BaCaFe4O8 (P-31m): calculated and measured properties

### Volume
| source | value | notes |
|---|---|---|
| GGA-PBE | 14.03 Å³/atom | calculated |
| r2SCAN meta-GGA | 13.81 Å³/atom | calculated |
| r²SCAN+U | 13.99 Å³/atom | calculated |
| lab | 13.93 Å³/atom | diffraction |